Simulation summary

| formula | space group | case | expt. | theory | remark | result |
|---|---|---|---|---|---|---|
| rutile germanium dioxide | #136 | neutral O-site vacancy, 24-atom cell | undoped GeO2 (rutile, P42/mnm): band gap = 4.68 eV (10 K, optical absorption) | HSE06@PBE | - | calculated widest gap near the Fermi level 1.856 eV; calculated gap between filled and empty levels 1.856 eV |
| hafnium silicate | #65 | neutral Si-site vacancy, 24-atom cell | undoped HfSiO4 (amorphous): band gap = 6.0 eV | PBEsol | - | calculated widest gap near the Fermi level 2.612 eV; calculated gap between filled and empty levels 0.000 eV |
| Mg3Zn2O5 | I4/mmm | neutral Zn vacancy, 50-atom cell | - | WC | doubtful: the moment doesn't fit the electron count, so bands are partly filled on this k-mesh | calculated widest gap near the Fermi level 2.767 eV; calculated gap between filled and empty levels 0.000 eV |
| zincblende zinc sulfide | - | neutral S-site vacancy, 32-atom cell | undoped ZnS (zincblende, F-43m): band gap = 3.68 eV (300 K) | LDA | - | calculated widest gap near the Fermi level 2.350 eV; calculated gap between filled and empty levels 2.350 eV |
| Ba2 O8 P2 Sr1 | #166 | neutral He interstitial defect, 26-atom cell | - | PBE0 | - | calculated widest gap near the Fermi level 8.005 eV; calculated gap between filled and empty levels 8.005 eV |
| Al1 In1 Sb2 | #156 | neutral Al-site vacancy, 36-atom cell | - | PBE | - | calculated widest gap near the Fermi level 0.243 eV; calculated gap between filled and empty levels 0.000 eV |
| As1 P1 S3 | #14 | - | - | r2SCAN+rVV10 | - | calculated widest gap near the Fermi level 1.870 eV; calculated gap between filled and empty levels 1.870 eV |
| F8 Mn3 Ni1 | #10 | neutral Ni-on-Mn antisite (site 2 of 2), 24-atom cell | - | HSE06 | - | calculated widest gap near the Fermi level 4.335 eV; calculated gap between filled and empty levels 4.335 eV; net spin moment of the cell 9 μB; largest spin moment on one atom 4.645 μB |
| CsKMnH6 | F-43m | neutral Cs vacancy, 36-atom cell | - | PBEsol | - | calculated widest gap near the Fermi level 2.226 eV; calculated gap between filled and empty levels 0.000 eV |
| Mo1 Te4 W1 | #187 | - | - | HSE06@PBE | - | calculated widest gap near the Fermi level 1.148 eV; calculated gap between filled and empty levels 1.148 eV |
| rhombohedral KNbO3 | R3m | - | - | r²SCAN | - | calculated widest gap near the Fermi level 2.821 eV; calculated gap between filled and empty levels 2.821 eV |
| Mo2S3Se | P3m1 | - | Mo2S3Se (alloy, P63/mmc): optical gap = 1.79 eV (1 layer, photoluminescence) | PBEsol | - | calculated widest gap near the Fermi level 0.756 eV; calculated gap between filled and empty levels 0.756 eV |
| GaAl4As5 | R3m | Ge substituting for As (site 2 of 5), 1 in 15 | - | PBE | - | calculated widest gap near the Fermi level 0.969 eV; calculated gap between filled and empty levels 0.000 eV |
| ZnSiO3 | R32 | - | - | PBE | - | calculated widest gap near the Fermi level 3.320 eV; calculated gap between filled and empty levels 3.320 eV |
| Cd6 S5 Te1 | #156 | neutral Li interstitial defect, 36-atom cell | - | PBE | - | calculated widest gap near the Fermi level 0.299 eV; calculated gap between filled and empty levels 0.000 eV |
| Pt1 Si1 Ti1 | #119 | under -0.8% of biaxial strain in the (001) plane (on the ordered crystal's own axes) | - | PBE | - | calculated widest gap near the Fermi level 0.848 eV; calculated gap between filled and empty levels 0.848 eV |
| SnSi7C8 | Cm | - | - | optB88-vdW | - | calculated widest gap near the Fermi level 1.759 eV; calculated gap between filled and empty levels 1.759 eV |
| strontium cerate | #156 | neutral Cu interstitial defect, under -1.5% of biaxial strain in the (0001) plane (on the ordered crystal's own axes), 45-atom cell | - | PBE0 | - | calculated widest gap near the Fermi level 1.632 eV; calculated gap between filled and empty levels 1.166 eV; net spin moment of the cell 1 μB; largest spin moment on one atom 0.312 μB |
| Al2 Ga3 In1 N6 | #156 | neutral In-on-Ga antisite (site 2 of 3), 36-atom cell | - | PBEsol | - | calculated widest gap near the Fermi level 1.177 eV; calculated gap between filled and empty levels 1.177 eV |
| Ge2 Si1 | #119 | - | - | HSE06@PBE | - | calculated widest gap near the Fermi level 1.014 eV; calculated gap between filled and empty levels 1.014 eV |
| rock-salt PbSe | Fm-3m | - | band gap = 0.27 eV (halite) | PBE | - | calculated widest gap near the Fermi level 0.432 eV; calculated gap between filled and empty levels 0.432 eV |
| aluminum nitride | - | - | band gap = 6.2 eV (2H, direct) | PBE0@PBE | - | calculated widest gap near the Fermi level 6.038 eV; calculated gap between filled and empty levels 6.038 eV |
| GaSe | - | sheet | - | LDA | - | calculated widest gap near the Fermi level 1.935 eV; calculated gap between filled and empty levels 1.935 eV |
| Ga1 In1 N2 | #156 | neutral N-site vacancy (next to 1 Ga and 3 In), under +1% of biaxial strain in the (0001) plane (on the ordered crystal's own axes), 36-atom cell | In0.5Ga0.5N (alloy, wurtzite, P63mc): band gap = 1.75 eV (film, 295 K, optical absorption) | PBEsol | - | calculated widest gap near the Fermi level 1.127 eV; calculated gap between filled and empty levels 0.000 eV |